First-principles data

Within r2SCAN (on a learned potential's structures, which DFT didn't relax again where its forces were small, with any size correction from that potential's own relaxations), β-NaVO3 (Pnma) (ion: Na, by: vacancy, directions: 1) is found to have an E_m(V_Na) of 0.52 eV. beta-PtAl (non-spin-polarized) was studied in GGA-PBE, where its bulk modulus B_0 equals 186 GPa. Within G0W0 from r2SCAN (with r2SCAN's spin-orbit coupling added), Rb2SnSb2 (Ibam) is found to have a smallest direct bandgap in single-shot GW (G₀W₀) with spin–orbit effects of 1.58 eV and a calculated E_g,dir − E_g (G0W0+SOC) of 0.10 eV. Within r2SCAN meta-GGA, TlMoO4 (P-3m1) (non-spin-polarized) is found to have a ΔH_f of -1.69 eV atom⁻¹. Within r2SCAN meta-GGA, Rb3K2Au4Cl (R-3m) is found to have a net magnetic moment μ of 0.00 Bohr magnetons per atom. ZnMnO2 (P4_12_12) was studied in r2SCAN+U, where its maximum altermagnetic splitting ΔE_max equals 0.24 eV, its average AM spin splitting equals 0.024 eV and its energy gain of the most stable altermagnetic configuration over the lowest non-altermagnetic one equals 13.8 meV per magnetic atom. YAgO2 (R-3m) was studied in r2SCANh, where its calculated electronic band gap equals 3.64 eV. TiCoBi (F-43m) was studied in r2SCAN+rVV10, where its average volume per atom equals 17.7 Å^3/atom. CrFe2Ni (P4/mmm) was studied in r2SCAN meta-GGA, where its ΔH_f equals 0.02 eV atom⁻¹. LaMo4N5 (P4/mmm) (non-spin-polarized) was studied in r2SCAN meta-GGA, where its shear modulus equals 168 GPa and its Young's modulus equals 411 GPa. Within r2SCAN meta-GGA, YSiBO5 (P3_1) is found to have an average volume per atom of 10.5 Å^3/atom. RbAg3Te2 (P-1) was studied in r2SCAN+rVV10, where its calculated electronic band gap equals 0.60 eV. Within r2SCAN+rVV10, CsNb2O4F3 (Fmm2) is found to have a ΔH_f of -2.96 eV atom⁻¹. KB2H7 (Imm2) was studied in r2SCAN meta-GGA, where its net magnetic moment μ equals 0.00 Bohr magnetons per atom. As measured, RhTe2 (Pa-3) has a volume of 22.27 Å³/atom (diffraction). Within r2SCAN+rVV10, RhTe2 (Pa-3) is found to have an average volume per atom of 22.6 Å^3/atom. Within r2SCAN meta-GGA, Mn2Fe2N (P4/mmm) is found to have a ΔH_f of -0.19 eV atom⁻¹.